Computed values

NiCoFe2 [P4/mmm, tetragonal], (110) facet, 6.8-Å-thick slab by DFT (PBE) → calculated band gap 0.0 eV
Hf3P2S3 [P-62m, hexagonal] by DFT (PBE) → lattice constant a 7.113 Å, lattice constant c 3.566 Å, density 7.372 g/cm³, mean distance to the nearest neighbour 2.569 Å, mean distance from S to its 3 nearest neighbours 2.492 Å
YSc4N5 [I4/mmm], (110) surface, 6.9 Å film by DFT (PBEsol) → calculated band gap 0.0 eV
NiGdSi [P4/nmm, tetragonal], (100) facet, 4.0-Å-thick slab by DFT (PBEsol) → largest spin moment on one atom 6.817 μB
Mg6SiGe2 [Immm], Sb substituting for Ge, 25% Sb by DFT (PBEsol) → calculated gap between filled and empty levels 0.000 eV
ZnHgSe2O8 [Pm, monoclinic] by PBE+D3(BJ) (remark: doubtful: it includes the strain energy of another functional's geometry) → formation energy -0.7 eV per atom
Pb2SeTe [R-3m, rhombohedral], (11-20) facet, 4.5-Å-thick slab by DFT (PBE) → ionization energy 4.8 eV
In2Pt, (111)-oriented film, with a thickness of about 15 Å by DFT (PBEsol) → lattice constant a 4.508 Å, mean distance to the nearest neighbour 2.749 Å, height between the outermost atoms 12.79 Å
alpha-CdSO4, (100) facet, 13.2-Å-thick slab by HSE06@PBE → calculated band gap 4.6 eV
β-Si3N4 by LAK (remark: doubtful: it includes the strain energy of another functional's geometry) → formation energy -1.3 eV per atom; vs experiment: formation enthalpy = -828 kJ/mol (powder, 298.15 K, fluorine combustion calorimetry)
NiPtFe [P3m1, trigonal], (11-20) facet, 5.3-Å-thick slab by DFT (PBEsol) → surface energy 2.3 J/m²
AlGaAs2 [Pmn21, orthorhombic], (100) facet, 10.1-Å-thick slab by DFT-LDA (remark: doubtful: it includes the strain energy of another functional's geometry) → surface energy 0.9 J/m²
MnS [Fm-3m] by DFT-LDA (remark: not the ground state) → magnetic moment 1.9 μB per atom
ZnSiAs2 [R3m, rhombohedral] by DFT (PBE) → lattice constant a 4.003 Å, lattice constant c 19.49 Å
InGa2Al2N5 [Cm], neutral Al vacancy (site 2 of 2), 30-atom cell by DFT (PBEsol) → mean outward shift of the defect site's first shell of neighbours 0.245 Å, largest shift of a host atom 0.283 Å
Y2O3 [R-3c], (0001) surface, 10.1 Å film by HSE06@PBE → electron affinity 1.0 eV; vs experiment: Y2O3 (Ia-3): electron affinity = 1.84 eV
ZnCd4Te5 [R3m, rhombohedral], (11-20) facet, 9.1-Å-thick slab by bond-order (force field) → surface energy 0.6 J/m²
AlGa4P5, (100)-oriented film, approximately 9 Å thick, {310} in cubic notation, with indium replacing the outermost gallium by PBE0@PBE → ionization energy 5.2 eV
AlGaSbAs [I212121, orthorhombic] by DFT-LDA → formation energy -0.3 eV per atom
brucite MgH2O2 [P-3m1], sheet, 2 layers by PBE0@PBE → ionization energy 6.2 eV
ZrTi2N3 [P-3m1], (10-10) surface, 8.0 Å film by DFT (PBEsol) → surface energy 2.9 J/m²
Pd2ScNa [P4/mmm, tetragonal] by DFT (PBE) → elastic Debye temperature 236.6 K
Ga2NP [P3m1, trigonal], (11-20) facet, 3.5-Å-thick slab by DFT (PBEsol) → mean distance to the nearest neighbour 1.940 Å, distance between the film's outermost nuclei 2.731 Å, shortest distance between two atoms 1.824 Å
WS2, neutral W antisite on the S site in a sheet, cell size N_atoms = 36 by DFT (PBE) (remark: doubtful) → electron affinity 4.6 eV
Cd2MgC3N6 [C2/m, monoclinic] by DFT-LDA → hole mass (harmonic mean over directions) 0.856 m_e
Ni4Mo [I4/m, tetragonal], (110) facet, 12.2-Å-thick slab by WC → density of states within about 0.2 eV of the Fermi level 1.178 states/eV per atom
CuPt-ordered Ga2AsSb, (11-20) facet, 6.3-Å-thick slab by DFT-LDA → calculated band gap 0.0 eV; vs experiment: bulk GaAs0.5Sb0.5 (alloy, F-43m): band gap = 0.81 eV
AlN, (10-10)-oriented film, ~14 Å thick, outermost Al replaced by In by PBE0@PBE → calculated band gap 2.4 eV
HgCdS2, (11-20)-oriented film, approximately 8 Å thick, {110} in cubic notation, with selenium replacing the outermost sulfur by DFT (PBE) → electron affinity 4.5 eV
rhombohedral AlBiO3 by DFT (PBEsol) → elastic constant C44 68.95 GPa
Cd4STe2Se [Pmm2] by PBEsol+D3 (remark: doubtful: it includes the strain energy of another functional's geometry) → energy of mixing from Cd4SSe3 and Cd4STe3 in the Pmm2 structure 11.65 meV/atom
cubic ZrSrO3, N incorporated on the O sublattice, 16.7% N substitution by r2SCAN meta-GGA → net spin moment of the cell 1 μB, largest spin moment on one atom 0.545 μB